TaMoCo6 (P-6m2), -2.25% biaxial strain in the (0001) plane by r2SCAN meta-GGA => cell volume per atom 11.0 Å^3/atom
SrCoCO2 (P4/mmm, no. 123) by DFT-LDA => DOS within ~0.2 eV of E_F 0.704 states/eV per atom, DOS spin polarization near E_F -42.30 %, maximum local spin moment 0.552 μB
ScPb2NbO6 (P4/mmm, no. 123) by MACE-MPA-0+D3(BJ) (machine-learned potential) => formation energy per atom -2.42 eV atom⁻¹
InBi (P4/nmm, no. 129) by vdW-DF => cell volume per atom 34.6 Å^3/atom; vs expt.: volume = 29.88 Å³/atom (diffraction)
Ba2ZrTiO6 (Fm-3m), at 10 GPa by HSE06 hybrid DFT => theoretical band gap E_g 3.88 eV; vs expt.: Ba2ZrTiO6 (alloy, Pm-3m) at ambient pressure: band gap = 3.3 eV (diffuse reflectance)
HfTiS4 (I-4m2, no. 119) by DFT (PBE) => formation energy per atom -1.29 eV atom⁻¹
InGaO3 (R-3, no. 148), +0.5% biaxial strain in the (0001) plane by r2SCAN meta-GGA => cell length a 5.264 Å, unit-cell edge length c 14.08 Å, ρ 6.856 g/cc, average nearest-neighbor distance 1.993 Å, shortest Ga–X distance (X in the first shell) 1.963 Å, distance from Ga to its farthest first-shell neighbor 2.075 Å
Ga3AlAs3Sb (P3m1, no. 156) by DFT (PBEsol) => cell length a 4.082 Å, unit-cell edge length c 13.48 Å, ρ 4.974 g/cc, average nearest-neighbor distance 2.484 Å
SiZrCN (P4/mmm, no. 123) by DFT (PBEsol) => formation energy per atom -0.46 eV atom⁻¹
anatase-type SnO2 (I41/amd) by DFT (PBEsol) => lowest optical phonon frequency at Γ (imaginary shown as negative) 145.9 cm-1, mean clamped-ion dielectric constant 4.183, directionally averaged long-wavelength refractive index 2.045; vs expt.: SnO2 (P42/mnm): refractive index = 2 (at 589 nm); SnO2 (rutile, P42/mnm): electronic permittivity = 4 (directional average)
Ag2CuSn (Pmm2) by DFT (PBE) => formation energy per atom 0.04 eV atom⁻¹
cubic WO3, -1.5% uniaxial strain along [111] by DFT (PBE) (remark: without LO-TO splitting) => highest Γ-point phonon frequency 569 cm-1
AgCl (P6_3mc, no. 186) by GW (G0W0 from PBE) => theoretical lowest direct band-gap energy E_dir 2.596 eV; vs expt.: AgCl (Fm-3m): smallest direct gap = 5.15 eV
cubic Li3Bi, +2.4% biaxial strain in the (001) plane, other dimensions held by PBE+D3(BJ) (remark: without LO-TO splitting) => highest Γ-point phonon frequency 328 cm-1
Cd4SeSTe2 (Pm, no. 6), -2.4% biaxial strain in the (001) plane by HSE06 hybrid DFT => theoretical band gap E_g 0.66 eV
SiGe (Cm, no. 8), +1.6% biaxial strain in the (010) plane by DFT (PBE) => cell volume per atom 22.7 Å^3/atom